Calculated properties

AlCu2 (P-3m1), (10-10) face, d_slab = 10.7 Å; DFT-PBEsol; surface energy σ: 1.80 J/m²
Ni2Sc3Mg2, (110) film, around 11 Å in thickness, indices relative to the ordered structure's axes; DFT (r2SCAN) (remark: doubtful); work function: 3.64 eV
La7Zr (Fm-3m), Lu substituting for La (next to 12 La), 1 in 28; SOGGA11 (remark: doubtful: it includes the strain energy of another functional's geometry); ΔE_sub: -0.57 eV
Mn2Cu2Ca3As4 (P-3m1), arsenic-site zinc (3-fold site), 1 out of 12; DFT (r2SCAN) (remark: doubtful); net μ_spin per cell: 0.951 μB
cadmium(II) oxide (Fm-3m), cadmium-site lutetium, 1 out of 16; WC; density of states N(E) averaged over approximately E_F ± 0.4 eV: 0.040 states/eV per atom
InZnAuBa (R3m), (11-20) face, d_slab = 11.4 Å; DFT-PBEsol (remark: doubtful); density of states N(E) averaged over approximately E_F ± 0.2 eV: 0.588 states/eV per atom
In4SbSe3 (I4/mmm); hybrid DFT (HSE06); density of states N(E) averaged over approximately E_F ± 0.2 eV: 0.325 states/eV per atom
Fe5Ni, (010) film, about 15 Å thick ({110} on the underlying cubic axes), with Ru for the outermost Fe; DFT (r2SCAN) (remark: doubtful: the result may owe much to the strain of another method's geometry); work function: 4.71 eV
ordered Hf0.75Ti0.25O2 (Pm), hafnium-site niobium (site 3 of 3), 1 out of 12; hybrid DFT (HSE06); cell length a: 5.528 Å; b lattice parameter: 3.282 Å; lattice constant c: 6.397 Å; average nearest-neighbor distance at the 9-coordinate dopant site: 2.157 Å; atomic volume change ΔΩ/Ω_0: -0.256 %
RuMoGe2 (P2_1); DFT (r2SCAN); Ru–neighbour distance averaged over the 13 closest atoms: 2.810 Å; Mo–neighbour distance averaged over the 13 closest atoms: 2.811 Å
InRh2Hf2 (P4/mbm), (101) face, d_slab = 10.3 Å; hybrid DFT (HSE06) (remark: doubtful); density of states N(E) averaged over approximately E_F ± 0.2 eV: 0.481 states/eV per atom
In3Mg2Ca3 (Immm), (010) face, d_slab = 9.8 Å; r2SCAN+D3(BJ)-ATM; density of states N(E) averaged over approximately E_F ± 0.2 eV: 0.454 states/eV per atom
YbCsS2 (R-3m), (11-20) face, d_slab = 7.9 Å; DFT-PBEsol (remark: 4f levels left out); valence band maximum below the vacuum level: 4.29 eV
BaMg2AgZn (I4mm), (100) surface, 6.8 Å film; DFT (r2SCAN); mean nearest-neighbour distance: 2.899 Å; z_max − z_min of the slab's atomic positions: 4.450 Å; minimum distance between any two atoms: 2.671 Å
ordered Sr0.8Ca0.2S (I4/mmm); HISS (remark: doubtful); CBM effective mass: 0.41 m₀
iron thioindate (I-42m); hybrid DFT (HSE06) (remark: doubtful); calculated band-gap energy: 1.53 eV; vs experiment: FeIn2S4 (alloy, Fd-3m): band gap 1.38 eV (300 K, optical transmission)
Hf3ZrSeTe7 (Cm); OFR2; calculated band-gap energy: 0.00 eV
ordered Al0.75Ga0.25GeSe (Pm); rVV10 (remark: doubtful: the gap is so narrow that the bands may be inverted); CBM effective mass: 0.06 m₀
InAl4PAs4 (Imm2); DFT (r2SCAN); calculated maximum bandgap in the neighbourhood of the Fermi energy: 1.678 eV; calculated energy gap between occupied and unoccupied states: 1.678 eV
Ga4Ti2Sc (I4/mmm), (101) face, d_slab = 4.2 Å; hybrid DFT (HSE06); work function: 4.36 eV
Pd2Au3CuSn6 (P-3m1); r2SCAN+SOC; calculated band-gap energy: 0.00 eV
AlSiO3 (P-31m); SevenNet-l3i5 (machine-learned potential); K_0: 120 GPa
copper trifluoride (C2/m), sheet, 1 layer thick; PBEsol+SOC; total magnetic moment per atom: 0.50 μB/atom
TiCr2O4 (C2/c), titanium-site gallium, 1 out of 4; DFT-PBEsol (remark: doubtful: it relaxed to a cell whose proportions differ from the given one's by over 8%); net μ_spin per cell: 0.001 μB; largest on-site spin moment: 2.878 μB